KSnAs (space group P6_3mc, No. 186) by r2SCAN+rVV10 => V/N 31.0 Å³/atom [measured: volume = 31.21 Å³/atom (diffraction)]
Ba3FeAuO4 (space group I4/mcm, No. 140) by DFT (r2SCAN) => crystallographic density Dx 6.75 g/cm³, ΔE vs. competing phases 284 meV/atom, cohesive energy per atom 4.80 eV atom⁻¹
Cs3CoCl5 (space group I4/mcm) by DFT (PBE) => V/N 36.4 Å³/atom [measured: volume = 32.97 Å³/atom (diffraction)]
LaTeBr (space group Pnma, No. 62) by r2SCAN+D4 => V/N 30.4 Å³/atom
CoPtF6 (space group R-3, No. 148) by r2SCAN+U => V/N 12.3 Å³/atom [measured: volume = 12.46 Å³/atom (diffraction)]
Eu2VO4 (space group I4/mmm, No. 139) by DFT (r2SCAN) => rigidity modulus 78 GPa, Young modulus 202 GPa
K3BiBr3Cl3 (space group Pc, No. 7) by r2SCAN+rVV10 => V/N 33.0 Å³/atom
Cs6AuSbTe (space group P-6, No. 174) by r2SCAN+rVV10 => theoretical energy band gap 0.55 eV
Ga2(NH2)F5 (space group P1, No. 1) by r2SCAN+rVV10 => ΔEf -2.14 eV atom⁻¹
NaInS2 (space group Fd-3m, No. 227) by DFT (PBE) => ΔEf -0.87 eV atom⁻¹
Mg3BePo4 (space group P-43m, No. 215) by HSEsol => theoretical direct gap Eg^dir 1.80 eV, crystallographic density Dx 5.80 g/cm³, ΔE vs. competing phases 35 meV/atom
Ni3Cm4O9 (space group C2/m, No. 12) by DFT (r2SCAN) => V/N 12.8 Å³/atom
P3O2Cl2F9 (space group P1, No. 1) by r2SCAN+D4 => theoretical energy band gap 6.56 eV
Li4HgS3 (space group C2/m, No. 12) by DFT (r2SCAN) => ΔEf -1.17 eV atom⁻¹
C15 ZrMo2 by DFT (PBE) => rigidity modulus 57.9 GPa, Young modulus 157 GPa [measured: shear modulus = 66.1 GPa (C15 Laves, polycrystal, sample with 5% Mo, corrected for porosity, ultrasonic pulse-echo)]
Y3O3ICl2 (space group C2/m) by r2SCAN+rVV10 => crystallographic density Dx 4.46 g/cm³, ΔE vs. competing phases 24 meV/atom, cohesive energy per atom 6.18 eV atom⁻¹
SbAs2 (space group P-3m1) by DFT (r2SCAN) => ΔEf 0.08 eV atom⁻¹
NiS2O7 (space group P2_1, No. 4) by DFT (PBE) => magnetic moment 0.00 Bohr magnetons per atom
Cs2TlInF6 (space group Fm-3m, No. 225) by r2SCAN+rVV10 => ΔEf -2.81 eV atom⁻¹
TiCuSi (space group Pnma) by DFT (PBE) => ΔEf -0.55 eV atom⁻¹
Li2ZnSnS4 (space group Pc) by DFT (r2SCAN) => magnetic moment 0.00 Bohr magnetons per atom
BiCuSn3Se5 (space group P3m1, No. 156) by DFT (r2SCAN) => ΔEf -0.36 eV atom⁻¹
K3AlF6 (space group I4/m, No. 87) by hybrid DFT (HSE06) => V/N 15.8 Å³/atom
K2Ca3O4 (space group R-3m) by r2SCAN+rVV10 => ΔEf -2.48 eV atom⁻¹
Mg2RhB2 (space group Cmmm, No. 65) by DFT (r2SCAN) => rigidity modulus 86 GPa, Young modulus 211 GPa
RbNa2BO3 (space group Pmmn, No. 59) by DFT (r2SCAN) => crystallographic density Dx 3.32 g/cm³, ΔE vs. competing phases -31 meV/atom, cohesive energy per atom 4.66 eV atom⁻¹
GdMgAu2 (space group P4/mmm) by DFT (PBE) => rigidity modulus 21 GPa, Young modulus 58 GPa
KTiF3 (space group R-3c) by r2SCAN+U => crystallographic density Dx 3.21 g/cm³, ΔE vs. competing phases 39 meV/atom
ordered InTe0.5S0.5 (space group Cm, No. 8) by r2SCAN+rVV10 => theoretical direct gap Eg^dir 0.97 eV
Mn4Ni3Sb4 (space group P-43m, No. 215) by DFT (PBE) => magnetic moment 1.44 Bohr magnetons per atom
BaPb2Cl6 (space group P-62c, No. 190) by r2SCAN+rVV10 => theoretical direct gap Eg^dir 3.46 eV
KCuGaF6 (space group P-421m) by DFT (r2SCAN) => ΔEf -2.60 eV atom⁻¹